{"formula": "Co1 La1 Sm2", "sg": "Pnma", "xc": "r2SCAN meta-GGA", "volume per atom [Å³/atom]": 28.0}
{"formula": "Gd3 O24 Y13", "sg": "P1", "xc": "r2SCAN meta-GGA", "volume per atom [Å³/atom]": 15.1}
{"formula": "F6 Ge1 Pd1", "sg": "R-3", "xc": "r2SCAN meta-GGA", "volume per atom [Å³/atom]": 12.5}
{"formula": "Gd1 O4 V2", "sg": "Pnma", "xc": "r2SCAN meta-GGA", "volume per atom [Å³/atom]": 10.9}
{"formula": "L11 NiCu", "xc": "revTPSS", "volume per atom [Å³/atom]": 10.7}
{"formula": "orthorhombic indium monosulfide", "sg": "Pnnm", "xc": "r2SCAN+rVV10", "volume per atom [Å³/atom]": 23.7, "measured": "volume 23.29 Å³/atom (diffraction)"}
{"formula": "Ga2 Se1 Si1", "sg": "I-42d", "xc": "r2SCANh", "volume per atom [Å³/atom]": 23.0}
{"formula": "Au1 Se3 Th4", "sg": "I4/mmm", "xc": "r2SCAN+rVV10", "volume per atom [Å³/atom]": 26.7}